First-principles data

Experiment gives SnO2 (P42/mnm) a = 4.72, c = 3.17 Å and a density of 6.95 g/cm³ (298 K). PBEsol predicts that cassiterite (SnO₂) has a lattice constant a of 4.773 Å, a cell parameter along the c axis of 3.217 Å, a calculated density of 6.830 g cm⁻³, an avg. NN distance r_NN of 2.067 Å and a minimum Sn–neighbor distance d_min of 2.067 Å. PBEsol predicts that ScGa₂Al₂N₅ (space group R3m, no. 160) (external pressure of 10 GPa) has a lattice constant a of 3.134 Å, a cell parameter along the c axis of 38.78 Å, a calculated density of 4.656 g cm⁻³, an avg. NN distance r_NN of 1.902 Å, a shortest N–neighbor distance in the first coordination shell of 1.862 Å and a longest N bond length in the first coordination shell of 2.081 Å. r²SCAN+D3(BJ) gives HfZr₂TiSe₈ (space group P2/m, no. 10) ((100) plane strained biaxially by -1%) a lattice constant a of 6.163 Å, a lattice constant b of 3.684 Å, a cell parameter along the c axis of 12.75 Å, a calculated density of 5.968 g cm⁻³, an avg. NN distance r_NN of 2.618 Å and a shortest Zr–neighbor distance in the first coordination shell of 2.651 Å. PBEsol predicts that RuNi₂Cu₂ (space group C2/m, no. 12) ((100) plane strained biaxially by +1.5%) has a lattice constant a of 7.979 Å, a lattice constant b of 3.600 Å, a cell parameter along the c axis of 5.745 Å, a calculated density of 9.900 g cm⁻³, an avg. NN distance r_NN of 2.479 Å and a shortest Ni–neighbor distance in the first coordination shell of 2.492 Å. PBE predicts that Mn₂Fe₅ (space group R3̄m, no. 166) (ε_[0001] = +4.5%, uniaxial) (remark: doubtful) has a lattice constant a of 2.429 Å, a cell parameter along the c axis of 43.91 Å, a calculated density of 8.639 g cm⁻³, an avg. NN distance r_NN of 2.429 Å, a shortest Fe–neighbor distance in the first coordination shell of 2.429 Å and a longest Fe bond length in the first coordination shell of 2.529 Å. PBE predicts that TaNbO₅ (space group Cm, no. 8) has a lattice constant a of 8.599 Å, a lattice constant b of 6.743 Å, a cell parameter along the c axis of 5.845 Å, a calculated density of 4.581 g cm⁻³, an avg. NN distance r_NN of 1.874 Å and a lattice angle β of the conventional cell of 130.8 °. PBE predicts that Zn₂SSe (space group P3m1, no. 156) ((0001) plane strained biaxially by +1.5%) has a lattice constant a of 4.007 Å, a cell parameter along the c axis of 6.429 Å, a calculated density of 4.490 g cm⁻³, an avg. NN distance r_NN of 2.405 Å, a shortest S–neighbor distance in the first coordination shell of 2.365 Å and a longest S bond length in the first coordination shell of 2.419 Å. r2SCAN gives SnGe2Si3N8 (space group C2) (-0.8% biaxial strain in the (001) plane) a lattice constant a of 9.403 Å, a lattice constant b of 6.734 Å, a cell parameter along the c axis of 6.628 Å, a calculated density of 5.026 g cm⁻³, an avg. NN distance r_NN of 1.762 Å and a shortest Sn–neighbor distance in the first coordination shell of 1.972 Å. PBE+D3(BJ) gives WMoSe₄ (space group P6̄m2, no. 187) ((0001) plane strained biaxially by +1.5%) a lattice constant a of 3.329 Å, a cell parameter along the c axis of 12.68 Å, a calculated density of 8.127 g cm⁻³, an avg. NN distance r_NN of 2.542 Å, a shortest Mo–neighbor distance in the first coordination shell of 2.538 Å and a longest Mo bond length in the first coordination shell of 2.538 Å. PBE gives Lu₂CrAl₃ (space group P6₃/mmc, no. 194) a lattice constant a of 5.511 Å and a cell parameter along the c axis of 8.734 Å. PBEsol predicts that WMoC₂ (space group Pmm2, no. 25) has a lattice constant a of 2.820 Å, a lattice constant b of 2.898 Å, a cell parameter along the c axis of 5.017 Å, a calculated density of 12.30 g cm⁻³ and an avg. NN distance r_NN of 2.185 Å. PBE predicts that CuPt-ordered InGaSb₂ has a lattice constant a of 4.545 Å, a cell parameter along the c axis of 22.31 Å, a calculated density of 5.342 g cm⁻³, an avg. NN distance r_NN of 2.740 Å, a shortest Sb–neighbor distance in the first coordination shell of 2.692 Å and a longest Sb bond length in the first coordination shell of 2.867 Å. rev-vdW-DF2 gives AlB₅N₆ (space group Amm2, no. 38) (external pressure of 4 GPa) a lattice constant a of 6.126 Å, a lattice constant b of 2.583 Å, a cell parameter along the c axis of 13.73 Å, a calculated density of 2.523 g cm⁻³, an avg. NN distance r_NN of 1.472 Å and a shortest Al–neighbor distance in the first coordination shell of 1.668 Å. rev-vdW-DF2 gives Sc2GeSb2Se7 (space group P-3m1) (+1.5% biaxial strain in the (0001) plane) a lattice constant a of 4.014 Å, a cell parameter along the c axis of 22.15 Å, a calculated density of 5.151 g cm⁻³, an avg. NN distance r_NN of 2.775 Å, a shortest Sc–neighbor distance in the first coordination shell of 2.639 Å and a longest Sc bond length in the first coordination shell of 2.898 Å. In the lab, unstrained GaBO3 (R-3c) shows a = 4.571, c = 14.192 Å (single crystal, 293 K, single-crystal X-ray diffraction). PBEsol predicts that calcite-type GaBO₃ (ε_[11̄00] = -0.5%, uniaxial) has a lattice constant a of 4.575 Å, a cell parameter along the c axis of 14.19 Å, a calculated density of 4.962 g cm⁻³, an avg. NN distance r_NN of 1.503 Å, a shortest Ga–neighbor distance in the first coordination shell of 1.990 Å and a longest Ga bond length in the first coordination shell of 1.999 Å. As measured, unstrained LaRu3Si2 (P6/mmm) has a = 5.676, c = 3.558 Å (powder XRD at room temperature). PBE gives LaRu₃Si₂ (space group P6/mmm, no. 191) (ε_[0001] = -3%, uniaxial) a lattice constant a of 5.777 Å, a cell parameter along the c axis of 3.501 Å, a calculated density of 8.176 g cm⁻³, an avg. NN distance r_NN of 2.571 Å, a shortest Si–neighbor distance in the first coordination shell of 2.418 Å and a longest Si bond length in the first coordination shell of 2.418 Å. PBE gives Ni₅Te₈ (space group P3̄m1, no. 164) ((112̄0) plane strained biaxially by +1.6%) a lattice constant a of 7.920 Å, a cell parameter along the c axis of 5.423 Å, a calculated density of 7.514 g cm⁻³, an avg. NN distance r_NN of 2.618 Å, a shortest Te–neighbor distance in the first coordination shell of 2.607 Å and a longest Te bond length in the first coordination shell of 2.684 Å. PBEsol gives YAgOSe (space group R3m) (at 12 GPa) a lattice constant a of 3.752 Å, a cell parameter along the c axis of 15.81 Å, a calculated density of 7.540 g cm⁻³, an avg. NN distance r_NN of 2.387 Å, a shortest Y–neighbor distance in the first coordination shell of 2.240 Å and a longest Y bond length in the first coordination shell of 2.240 Å. PBEsol gives Ta₆GeSi (space group Pm3̄, no. 200) a lattice constant a of 5.091 Å, a calculated density of 14.93 g cm⁻³, an avg. NN distance r_NN of 2.602 Å, a shortest Ge–neighbor distance in the first coordination shell of 2.851 Å and a longest Ge bond length in the first coordination shell of 2.851 Å. Experiment gives SrNbO3 (Pm-3m) a = 4.02 Å (cubic perovskite). PBEsol gives cubic perovskite SrNbO3 (space group Pm-3m) a lattice constant a of 4.018 Å, a calculated density of 5.849 g cm⁻³ and an avg. NN distance r_NN of 2.176 Å. PBEsol gives TaNb₃CN₃ (space group Pmm2, no. 25) (ε_[001] = +0.5%, uniaxial) a lattice constant a of 2.852 Å, a lattice constant b of 2.954 Å, a cell parameter along the c axis of 10.27 Å, a calculated density of 9.859 g cm⁻³, an avg. NN distance r_NN of 2.213 Å and a shortest N–neighbor distance in the first coordination shell of 2.202 Å. rev-vdW-DF2 gives WMo3O12 (space group Pm) (-0.75% biaxial strain in the (001) plane) a lattice constant a of 3.840 Å, a lattice constant b of 3.694 Å, a cell parameter along the c axis of 14.35 Å, a calculated density of 5.416 g cm⁻³, an avg. NN distance r_NN of 1.777 Å and a shortest W–neighbor distance in the first coordination shell of 1.710 Å. In experiments on unstrained CdSnO3 (perovskite type, Pnma), the density is 7.615 g/cm³ (X-ray cell volume). PBEsol gives CdSnO₃ (space group R32, no. 155) ((112̄0) plane strained biaxially by +1.6%) a lattice constant a of 5.625 Å, a cell parameter along the c axis of 14.65 Å, a calculated density of 7.045 g cm⁻³, an avg. NN distance r_NN of 2.117 Å, a shortest Sn–neighbor distance in the first coordination shell of 2.067 Å and a longest Sn bond length in the first coordination shell of 2.144 Å. PBE+U gives BaMnInF₇ (space group C2/c, no. 15) a lattice constant a of 9.931 Å, a lattice constant b of 9.953 Å, a cell parameter along the c axis of 7.860 Å and a lattice angle β of the conventional cell of 127.9 °.